First-principles data

RbSb [P212121] was studied in RPBE, where its atomic volume equals 48.5 Å³ per atom. When it is measured, the volume is 42.17 Å³/atom (diffraction).

Ga2SnGeS6 [Fdd2] was studied in r²SCAN, where its atomic volume equals 24.4 Å³ per atom. In the lab, it shows a volume of 23.79 Å³/atom (298 K, diffraction).

NbI5 [P-1] was studied in PBEsol, where its atomic volume equals 37.2 Å³ per atom. Measurements on it find a volume of 37.95 Å³/atom (diffraction).

chalcopyrite CdSnP2 [I-42d] was studied in BLYP, where its atomic volume equals 27.9 Å³ per atom.

C40 TaSi2 was studied in r²SCAN0, where its atomic volume equals 14.2 Å³ per atom. As measured, TaSi2 (P6422) has a volume of 14.47 Å³/atom (diffraction).

Within BLYP, EuRu4Sb12 [Im-3] is found to have an atomic volume of 26.1 Å³ per atom.

α-SnO [P4/nmm] was studied in PBE, where its atomic volume equals 19.0 Å³ per atom. In experiments on it, the volume is 18.13 Å³/atom (296 K, diffraction).

GaMo4S8 [F-43m] was studied in PBEsol, where its atomic volume equals 17.4 Å³ per atom. As measured, it has a volume of 17.77 Å³/atom (diffraction).

Within revTPSS, Rh [Fm-3m] is found to have an atomic volume of 13.5 Å³ per atom. Experimentally, Rh (Fm-3m) has a volume of 13.75 Å³/atom (diffraction).

Within vdW-DF3-opt2, alpha-B6O is found to have an atomic volume of 7.3 Å³ per atom. In experiments on B6O (R-3m), the volume is 7.37 Å³/atom (diffraction).

tetragonal zircon BiVO4 [I41/amd] was studied in revPBE+D3, where its atomic volume equals 14.5 Å³ per atom. As measured, it has a volume of 14.63 Å³/atom (diffraction).

rock-salt YS was studied in revPBE, where its atomic volume equals 21.5 Å³ per atom. Experimentally, YS (Fm-3m) has a volume of 20.65 Å³/atom (diffraction).

orthorhombic GdScO3 was studied in r²SCAN, where its atomic volume equals 12.5 Å³ per atom. Measurements on it find a volume of 12.47 Å³/atom (diffraction).

Nowotny–Juza LiCdP was studied in MS2, where its atomic volume equals 18.6 Å³ per atom.

Within PBE0, α-Zr [P63/mmc] is found to have an atomic volume of 23.6 Å³ per atom. Experiment gives it a volume of 23.28 Å³/atom (diffraction).

Within rVV10, Pt2Al3 [P-3m1] is found to have an atomic volume of 16.7 Å³ per atom.

delafossite CuInO2 [R-3m] was studied in PBEsol, where its atomic volume equals 13.6 Å³ per atom. When it is measured, the volume is 13.60 Å³/atom (diffraction).

Within B3LYP, delafossite AgInO2 [R-3m] is found to have an atomic volume of 15.3 Å³ per atom. Experimentally, it has a volume of 14.63 Å³/atom (diffraction).

Within optB88-vdW, Pt2B [P63/mmc] is found to have an atomic volume of 13.1 Å³ per atom.

CsCuS6 [P-1] was studied in MS2, where its atomic volume equals 26.7 Å³ per atom. Experimentally, CsCuS6 (P-1) has a volume of 25.24 Å³/atom (diffraction).

CsGdCdSe3 [Cmcm] was studied in RPBE, where its atomic volume equals 35.8 Å³ per atom. Measurements on CsGdCdSe3 (Cmcm) find a volume of 31.48 Å³/atom (153 K, diffraction).

Within r²SCANh, CrB-type ScSi [Cmcm] is found to have an atomic volume of 18.0 Å³ per atom.

Within optB86b-vdW, AgIO3 [Pca21] is found to have an atomic volume of 15.2 Å³ per atom. In experiments on it, the volume is 15.94 Å³/atom (diffraction).

Within r²SCAN, K2NiF4-type Sr2TiO4 is found to have an atomic volume of 13.6 Å³ per atom. As measured, it has a volume of 13.58 Å³/atom (diffraction).